Computed values

Measurements on AgInTe2 (I-42d) find a volume of 33.02 Å³/atom (diffraction).
Task: estimate the r²SCAN+rVV10 result for silver indium telluride (P-4m2).
Answer: volume 33.5 Å³/atom

Task: estimate the r2SCAN meta-GGA result for NaAu₉Zn₃ (C2/m).
Answer: ΔEf -0.20 eV atom⁻¹